crystal	space group	case	measured	functional	remark	computed E_g [eV]
cadmium mercury zinc selenide (CdHgZn3Se5)	Imm2, #44	(001) biaxial strain, ε = +3%	-	HSE03	-	1.3
NaSbS2	C2/c, #15	-	optical gap 1.73 eV (at room temperature, by diffuse reflectance, on a powder)	hybrid DFT (HSE06)	-	1.6
Au2C2N2TeSe	P3m1, #156	-	-	MGGAC	doubtful: so small a gap may close between the k-points	0.0
C4Cl3CoO4Ge	R3, #146	-	-	DD-RSH-CAM	-	7.2
InGaSSe	R3m, #160	(0001) in-plane biaxial strain of +1.6%, no out-of-plane cell relaxation	-	HSE06+D3	-	1.3
cesium scandium ruthenium oxide (Cs2ScRuO6)	Fm-3m, #225	-	-	MS0	-	0.0
K2SnAs2	Ibam	-	-	DSH	-	1.9
Ge4SiC3	Pmm2, #25	at 8 GPa	-	hybrid DFT (HSE06)	-	0.0